r2SCAN+U predicts that Mg2VO4 (space group I41/amd) (remark: the magnetic order is undecided) has a maximum on-site magnetic moment of 0.76 μB, a magnetic polarization J of 0.16 T and an energy change from FM to the most stable non-FM ordering of 0.0 meV per magnetic atom.

r2SCAN meta-GGA gives Ti6Rh7Al16 (space group Fm-3m) (remark: the magnetic order is undecided) a maximum on-site magnetic moment of 0.08 μB, a magnetic polarization J of 0.02 T, a magnitude of the spin polarisation P at the Fermi energy of 8 % and an energy change from FM to the most stable non-FM ordering of 0.0 meV per magnetic atom.

r2SCAN+U+rVV10 gives Rb6Na2MnW6O24·12H2O (space group R-3m) (remark: the magnetic order is undecided) a maximum on-site magnetic moment of 2.72 μB, a magnetic polarization J of 0.04 T and an energy change from FM to the most stable non-FM ordering of 0.0 meV per magnetic atom.

r2SCAN meta-GGA gives HoFeB4 (space group Pbam) (remark: 4f moments left out; the magnetic order is undecided) a maximum on-site magnetic moment of 1.56 μB, a magnetic polarization J of 0.00 T, a magnitude of the spin polarisation P at the Fermi energy of 0.00 % and an energy change from FM to the most stable non-FM ordering of -1 meV per magnetic atom.

r2SCAN meta-GGA gives Ba2MnS3 (space group Pnma) a maximum on-site magnetic moment of 4.11 μB, a magnetic polarization J of 0.00 T and an energy change from FM to the most stable non-FM ordering of -47 meV per magnetic atom. Experimentally, it has an ordered moment of 3.38 μB (orthorhombic Pnma, single crystal, for Mn, 4 K, single-crystal neutron diffraction).

r2SCAN meta-GGA gives AuBe5-type ZrNi5 (space group F-43m) a maximum on-site magnetic moment of 0.72 μB, a magnetic polarization J of 0.25 T, a magnitude of the spin polarisation P at the Fermi energy of 60 % and an energy change from FM to the most stable non-FM ordering of 67.1 meV per magnetic atom.

r2SCAN+U+rVV10 gives Mn4SiO4(TeO3)Cl2 (space group P21/m) a maximum on-site magnetic moment of 4.24 μB, a magnetic polarization J of 0.00 T and an energy change from FM to the most stable non-FM ordering of -25 meV per magnetic atom.

r2SCAN meta-GGA gives CeB2C (space group R-3m) a maximum on-site magnetic moment of 0.61 μB, a magnetic polarization J of 0.00 T, a magnitude of the spin polarisation P at the Fermi energy of 0.00 % and an energy change from FM to the most stable non-FM ordering of -10 meV per magnetic atom.

r2SCAN meta-GGA predicts that BaCoSi2 (space group Cmcm) has a maximum on-site magnetic moment of 1.36 μB, a magnetic polarization J of 0.00 T, a magnitude of the spin polarisation P at the Fermi energy of 0.00 % and an energy change from FM to the most stable non-FM ordering of -36 meV per magnetic atom.

r2SCAN+U predicts that Fe2TiO4 (iron orthotitanate) (space group C2/c) has a maximum on-site magnetic moment of 3.40 μB, a magnetic polarization J of 0.00 T and an energy change from FM to the most stable non-FM ordering of -35 meV per magnetic atom. In the lab, Fe2TiO4 (phase not stated) shows an ordered moment of 4.2 μB (for Fe, 4.2 K). In the lab, Fe2TiO4 (spinel, Fd-3m) shows a saturation moment per atom of 0.0514 μB.

r2SCAN meta-GGA gives YFe3 (space group R-3m) a maximum on-site magnetic moment of 2.69 μB, a magnetic polarization J of 1.20 T, a magnitude of the spin polarisation P at the Fermi energy of 47 % and an energy change from FM to the most stable non-FM ordering of 92 meV per magnetic atom. As measured, it has an ordered moment of 1.77 μB (polycrystal, for Fe, 2 K, mean over Fe sites) and a saturation moment per atom of 1.31 μB.

r2SCAN meta-GGA gives Fe3CoGa (space group R-3m) a maximum on-site magnetic moment of 2.94 μB, a magnetic polarization J of 1.82 T, a magnitude of the spin polarisation P at the Fermi energy of 42 % and an energy change from FM to the most stable non-FM ordering of 88 meV per magnetic atom.

r2SCAN+U predicts that Zn2V4O9 (space group C2/c) (remark: the magnetic order is undecided) has a maximum on-site magnetic moment of 1.47 μB, a magnetic polarization J of 0.00 T and an energy change from FM to the most stable non-FM ordering of -4.7 meV per magnetic atom.

r2SCAN+U gives V12O29 (space group C2/m) (remark: the magnetic order is undecided) a maximum on-site magnetic moment of 0.40 μB, a magnetic polarization J of 0.05 T, a magnitude of the spin polarisation P at the Fermi energy of 99 % and an energy change from FM to the most stable non-FM ordering of 0.0 meV per magnetic atom.

r2SCAN meta-GGA predicts that Hf4CoAg (space group P4/mmm) (remark: the magnetic order is undecided) has a maximum on-site magnetic moment of 1.42 μB, a magnetic polarization J of 0.00 T, a magnitude of the spin polarisation P at the Fermi energy of 0.00 % and an energy change from FM to the most stable non-FM ordering of -3 meV per magnetic atom.

r2SCAN meta-GGA gives Y2FeAl3 (space group R-3m) a maximum on-site magnetic moment of 2.86 μB, a magnetic polarization J of 0.27 T, a magnitude of the spin polarisation P at the Fermi energy of 19 % and an energy change from FM to the most stable non-FM ordering of 14 meV per magnetic atom.